Computed values

formula, symmetry, case, experiment, functional, remark, result
HfO2, Pca21, -, HfO2 (P21/c): volume 11.53 Å³/atom (diffraction), revTPSS, -, atomic volume 11.1 A^3/atom
Mg₃Pb₃S₅Se, "P3m1, #156", -, -, PET-OMAD-S (machine-learned potential), -, atomic volume 21.9 A^3/atom
Pd₆Si₂Ge, "P3, #143", -, -, SevenNet-0 (machine-learned potential), doubtful: it relaxed to a cell whose proportions differ from the given one's by over 8%, v_t (polycrystal) 1.550 km s⁻¹; elastic-constant Debye temperature T_D 212.9 K
InGaPSb, R3m, at 3 GPa, -, optB88-vdW, -, bulk modulus B 64 GPa
TaTiN₂, "P4/mmm, #123", +2.4% biaxial strain in the (001) plane, -, DFT (LDA), -, lattice strain Δd/d_0 of the (001) planes -0.742 %
copper silver selenide, "Cmcm, #63", at 15 GPa, AgCuSe (eucairite) at ambient pressure: density 7.887 g/cm³ (X-ray density), DFT-PBEsol, -, mass density 9.568 g/cc; ⟨d_NN⟩ 2.561 angstrom; minimum first-shell distance around Cu 2.467 angstrom; d_max from Cu to its first coordination shell 2.468 angstrom; volume change -24.69 %
MgZnO2, P-6m2, +1.6% uniaxial strain along [0001], -, rigid-ion Morse (force field), -, lowest ω_opt(Γ) (< 0 if imaginary) 210.8 1/cm
gadolinium oxide, "P3̄m1, #164", on the lattice of La2O3, -, DFT (r2SCAN), -, largest local magnetic moment (spin contribution) 6.887 μB
rock-salt YN, Fm-3m, -0.8% uniaxial strain along [110], -, PET-OMat-S+D3(BJ) (machine-learned potential), -, lowest ω_opt(Γ) (< 0 if imaginary) 176.8 1/cm
Cd₄Se₂STe, "Pmm2, #25", +1.5% uniaxial strain along [100], -, DFT-PBE, -, atomic volume 30.4 A^3/atom
NbSi₅C₃Ge₃, "P3m1, #156", -, -, DFT-PBE, -, mass density 4.188 g/cc; ⟨d_NN⟩ 2.075 angstrom; length of lattice vector a 3.480 angstrom; c lattice constant 18.41 angstrom; average distance from the Nb site to its 3 nearest neighbors 2.120 angstrom
c-silicon, -, -, "microindentation hardness 11.27 GPa, longitudinal speed of sound 9.04 km/s, transverse speed of sound 5.32 km/s (298 K, quasi-isotropic), Debye temperature 647 K (diamond, 0 K)", CHGNet 0.3.0 (machine-learned potential), -, Vickers hardness predicted by an empirical model 6.336 GPa; longitudinal sound velocity v_l (polycrystalline) 7.413 km s⁻¹; v_t (polycrystal) 4.280 km s⁻¹; elastic-constant Debye temperature T_D 518.1 K